Crystal, Symmetry, System, Functional, Remark, Result, expt.
LaCaSe2, No. 123, -, PBEsol+SOC, -, lowest optical phonon frequency at Γ (imaginary shown as negative) 79.11 cm-1, -
Ga3AlP2As2, Fmm2, "+1.5% biaxial strain in the (100) plane, other dimensions held", HSE06, -, calculated Eg (direct) 1.973 eV; E(ε) − E(0) 5.424 meV per atom; average in-plane stress (tensile positive) 2.274 GPa, -
ZnCdSSe, No. 186, -, PBE0, -, calculated Eg (direct) 2.857 eV, "Cd0.5Zn0.5S0.5Se0.5 (wurtzite, P63mc): band gap 2.45 eV (film, 300 K, optical transmission)"
Zn12Mn, No. 204, -, LDA, -, magnetic moment 0.17 μB per atom, -
TiZnF6, No. 225, -, vdW-DF2, -, lowest optical phonon frequency at Γ (imaginary shown as negative) -51.94 cm-1, -
CdSbP, No. 5, -, PET-OMat-S (machine-learned potential), -, G_VRH 17.61 GPa; VRH Young's modulus 44.35 GPa; Poisson's ratio from the Hill-averaged bulk and shear moduli 0.259; polycrystalline longitudinal sound velocity 3.194 km s⁻¹; polycrystalline transverse sound velocity 1.821 km s⁻¹; ΘD (elastic) 199.3 K, -
AgCu7, Fm-3m, -, vdW-DF, -, formation energy per atom 0.06 eV per atom, -
ZnGeF6, No. 163, -, r2SCAN, doubtful: two programs disagree under PBEsol, mh* (harmonic average over directions) 5.485 m0, -
TiZrHfN3, No. 11, -, WC, doubtful: it includes the strain energy of another functional's geometry, energy difference ΔE with respect to the P2/m ordered configuration -2.372 meV per atom, -
Pt3Nb3Ge2Si, No. 189, -, r2SCAN, -, "near-Fermi-level density of states (DOS, window half-width ≈ 0.2 eV) 0.726 states/eV per atom", -
Ni2SiO4 spinel, -, -1.5% uniaxial strain along [111], PET-OMat-S (machine-learned potential), -, mean atomic volume 9.5 A^3/atom, "unstrained Ni2SiO4 (Fd-3m): volume 9.30 Å³/atom (293 K, diffraction)"
SnCo3Y3, No. 63, -, MACE-MPA-0 (machine-learned potential), -, mean atomic volume 20.1 A^3/atom, -
PdCr2Te6, No. 162, at 8 GPa, WC, -, "near-Fermi-level density of states (DOS, window half-width ≈ 0.2 eV) 0.404 states/eV per atom; DOS spin polarization near EF 34.87 %; largest on-site spin moment 2.329 μ_B; magneto-crystalline anisotropy energy per atom (positive values indicate an easy axis) -0.169 meV per atom; MAE density (easy axis if positive) -1.248 MJ/m³; orbital magnetic moment μL of the most magnetic species 0.001 μ_B", -
In2S3, Cm, -, HSE06, -, calculated band gap 1.92 eV, "In2S3 (β, I41/amd): band gap 2.0 eV (direct)"
InAu5, No. 189, -, HSE06, -, calculated band gap 0.00 eV, -
Sn4Mn3PdY2, No. 115, on the lattice of Y2PdMn3Ga4, r2SCAN, -, magnetic moment 1.08 μB per atom, -
Rh2MnY, No. 123, -, PBEsol, -, bulk modulus B 146 GPa, -
Pd4La2As3Sb, No. 115, -, HSE12s, -, calculated band gap 0.00 eV, -
Sn3Pu, No. 221, -, MACE-MPA-0 (machine-learned potential), not the ground state, mean atomic volume 25.6 A^3/atom, volume 24.81 Å³/atom (diffraction)
BiNiF5, No. 15, spins up-down-up-down, LDA+U, -, magnetic moment 0.00 μB per atom, -
C6H8Al2O4, P-1, -, B1WC, -, calculated band gap 3.88 eV, -
delafossite CuScO2, No. 166, -, PBEsol, -, mean atomic volume 12.6 A^3/atom, volume 12.75 Å³/atom (diffraction)
TaNi2B4, Immm, at 3 GPa, HSE06, -, calculated band gap 0.00 eV, -
Co4NbMn, No. 216, -, RPA@PBEsol, doubtful: it includes the strain energy of another functional's geometry, formation energy per atom -0.13 eV per atom, -
MnHf2Se4, No. 12, -, r2SCAN, -, magnetic moment 0.58 μB per atom, -
C4H6Cl10Si4, No. 2, -, LDA, -, calculated band gap 4.84 eV, -
Al8Ga4AuPtLa2, No. 139, -, PBEsol, -, formation energy per atom -0.62 eV per atom, -
Mg2HfBiO6, R3, -2.4% biaxial strain in the (0001) plane, rSCAN, -, calculated band gap 0.00 eV, -
NiIrMnTi, No. 131, on the lattice of TiMnIrRu, r2SCAN, -, "near-Fermi-level density of states (DOS, window half-width ≈ 0.2 eV) 0.706 states/eV per atom; DOS spin polarization near EF -37.21 %; C11 240.9 GPa; C12 59.54 GPa; C13 174.9 GPa; C33 195.2 GPa", -
Sc6Lu2SbAs7, No. 44, +2% uniaxial strain along [010], PBEsol, -, "E(ε) − E(0) 4.259 meV per atom; σ (uniaxial, tension positive) 3.372 GPa", -
Sc2FeVO6, R3, -2.4% biaxial strain in the (0001) plane, r2SCAN, -, largest on-site spin moment 3.915 μ_B, -
GaInO3, P2/m, -, PBEsol, -, calculated band gap 0.62 eV, "GaInO3 (β-Ga2O3 type, C2/m): band gap 3.3 eV (approximate)"